First-principles data

3C-SiC in F-43m, neutral Si vacancy, 54-atom host supercell; GGA-PBE; computed widest gap in the density of states around E<sub>F</sub>: 0.564 eV; computed occupied-unoccupied gap: 0.000 eV; vs observed: undoped SiC (3C, F-43m): band gap = 2.4 eV (300 K)
ordered GaAs<sub>0.6</sub>Sb<sub>0.4</sub> in C2, (100) face, 18.8 Å thin film; GGA-PBE; surface formation energy: 0.7 J/m^2
CsCl-type CoAl, (110) face, 10.0 Å thin film; GGA-PBE; surface formation energy: 2.1 J/m^2
tungsten molybdenum silicide W<sub>2</sub>MoSi<sub>6</sub> in C222, (001) face, 6.6 Å thin film; GGA-PBEsol; vacuum work function: 4.4 eV
hafnium tin oxide HfSnO<sub>4</sub> in Cmmm, (010) face, 13.6 Å thin film; HSE06@PBE; E<sub>vac</sub> − E<sub>VBM</sub>: 8.7 eV
aluminum oxide Al<sub>2</sub>O<sub>3</sub> in R3m, (11-20) face, 4.5 Å thin film; GGA-PBEsol; EA: 3.5 eV; vs observed: Al2O3 (amorphous): electron affinity = 3 eV
indium aluminum phosphide In<sub>5</sub>AlP<sub>6</sub> in P-4m2, P-site Te (site 2 of 3), 1/12 substitution; GGA-PBE; substitution energy E<sub>sub</sub>: 0.9 eV
CdZnSnGeO6 in R3; GGA-PBE; volume: 13 Å³/atom
InGaAsSb in R3m, Ga-site Ge, 1/7 substitution; DFT-LDA; substitution energy E<sub>sub</sub>: 0.9 eV
β-TaNO in P2<sub>1</sub>/c; r2SCAN+D3(BJ)-ATM; formation energy from the elements: -2.2 eV atom⁻¹
GdH3O3 in P63/m; GGA-PBE; magnetic moment: 1.0 μB per atom; vs observed: saturation moment per atom = 0.9986 μB (powder, in a saturating field, 2 K, SQUID magnetisation)
cadmium indium aluminum oxide CdInAlO<sub>4</sub> in R3m, (11-20) face, 6.6 Å thin film; GGA-PBEsol; E<sub>vac</sub> − E<sub>VBM</sub>: 6.1 eV
Zr2Ti2Si3Ge in P1, neutral Si-on-Ge antisite, 32-atom cell, from the pure elements; r²SCAN (remark: doubtful: it includes the strain energy of another functional's geometry); defect formation enthalpy ΔH<sub>f</sub>: -0.3 eV
diamond cubic Si in Fd-3m, (001) face, 16.3 Å film with H-terminated surfaces; HSE06@PBE; E<sub>vac</sub> − E<sub>VBM</sub>: 5.2 eV
D019 Ti3Ga in P63/mmc; PET-OMAD-S (machine-learned potential); formation energy from the elements: -0.4 eV atom⁻¹
Ni2GeSi in P21/m, (010) surface, 6.8 Å film; GGA-PBE; density of states within about 0.2 eV of the Fermi energy: 0.431 states/eV per atom
ordered As<sub>2</sub>Se<sub>1.5</sub>S<sub>1.5</sub>, two-dimensional (2D) nanosheet; GGA-PBEsol (remark: doubtful: it includes the strain energy of another functional's geometry); ΔE<sub>mix</sub> vs. isostructural 2D As<sub>2</sub>S<sub>3</sub> and 2D As<sub>2</sub>Se<sub>3</sub>: 2.420 meV per atom
CrB-type YbSi, (001) face, 3.8 Å thin film; GGA-PBEsol (remark: doubtful); density of states within about 0.2 eV of the Fermi energy: 1.219 states/eV per atom
vanadium chromium silicide V<sub>3</sub>Cr<sub>3</sub>Si<sub>2</sub> in R32; SCAN; computed electronic band gap: 0.0 eV
VSeTe in P-3m1, two-dimensional (2D) nanosheet, layer count 3; r²SCAN; DOS at E<sub>F</sub>: 0.110 states/eV per atom; DOS spin polarization near E<sub>F</sub>: 7.15 %; maximum local spin moment: 1.109 Bohr magnetons
HfSSe in P3m1, two-dimensional (2D) nanosheet, layer count 4; r2SCAN+rVV10 (remark: doubtful); EA: 5.1 eV
TiSe2, Hf substituting for Ti in a sheet, 25% Hf; PBE+SOC (remark: doubtful); density of states within about 0.4 eV of the Fermi energy: 0.234 states/eV per atom
Mo2Se3Te in P3m1, neutral Mo-on-Se antisite (site 1 of 3), 24-atom cell; r2SCAN+rVV10; net spin magnetic moment per cell: 2 Bohr magnetons; maximum local spin moment: 1.924 Bohr magnetons
CuSbS<sub>2</sub> in Pmn2<sub>1</sub>; GGA-PBE (remark: doubtful: it includes the strain energy of another functional's geometry); formation energy from the elements: -0.2 eV atom⁻¹; vs observed: CuSbS2 (Pnma): formation enthalpy = -126.9 kJ/mol, or -0.3288 eV/atom (powder, 298 K, EMF with a Cu+ solid electrolyte)